Computed values

With r2SCAN, we obtain for zinc-blende CdS (remark: without LO-TO splitting) a maximum zone-center phonon frequency (no LO-TO splitting) of 228 cm-1. When CdS (F-43m) is measured, the highest zone-centre phonon is 246 cm⁻¹ (film, 4.1 nm, 100 K, in situ resonant Raman).
Calculations on hexagonal NdZn₅ [#191] with r2SCAN (remark: without LO-TO splitting) yield a maximum zone-center phonon frequency (no LO-TO splitting) of 231 cm-1.
With r2SCAN, we obtain for rhombohedral Ca₃TeO₆ [#148] (remark: without LO-TO splitting) a maximum zone-center phonon frequency (no LO-TO splitting) of 716 cm-1.
With r²SCAN+U, we obtain for BaMnO2Br [Cmcm] (remark: without LO-TO splitting) a maximum zone-center phonon frequency (no LO-TO splitting) of 637 cm-1.
Calculations on orthorhombic KNaSe [#62] with r²SCAN+rVV10 (remark: without LO-TO splitting) yield a maximum zone-center phonon frequency (no LO-TO splitting) of 197 cm-1.
With r²SCAN+U, we obtain for Sc2V4O9 [P2/c] (remark: without LO-TO splitting) a maximum zone-center phonon frequency (no LO-TO splitting) of 690 cm-1.
With r2SCAN, we obtain for triclinic AuSc₃O₆ [#2] (remark: without LO-TO splitting) a maximum zone-center phonon frequency (no LO-TO splitting) of 687 cm-1.
With r2SCAN, we obtain for tetragonal TlBa₂CuHgO₅ [#107] (remark: has imaginary modes; without LO-TO splitting) a maximum zone-center phonon frequency (no LO-TO splitting) of 614 cm-1.
With r²SCAN+rVV10, we obtain for hexagonal ordered ZrBr₁.₅Cl₁.₅ [#189] (remark: without LO-TO splitting) a maximum zone-center phonon frequency (no LO-TO splitting) of 315 cm-1.
With r²SCAN+rVV10, we obtain for orthorhombic ordered MgSe₀.₇₅S₀.₂₅ [#31] (remark: without LO-TO splitting) a maximum zone-center phonon frequency (no LO-TO splitting) of 343 cm-1.
Calculations on orthorhombic MgNb₂O₄ [#57] with r2SCAN (remark: has imaginary modes; without LO-TO splitting) yield a maximum zone-center phonon frequency (no LO-TO splitting) of 728 cm-1.
Calculations on orthorhombic CsPrMo₂O₈ [#49] with r2SCAN (remark: without LO-TO splitting) yield a maximum zone-center phonon frequency (no LO-TO splitting) of 970 cm-1.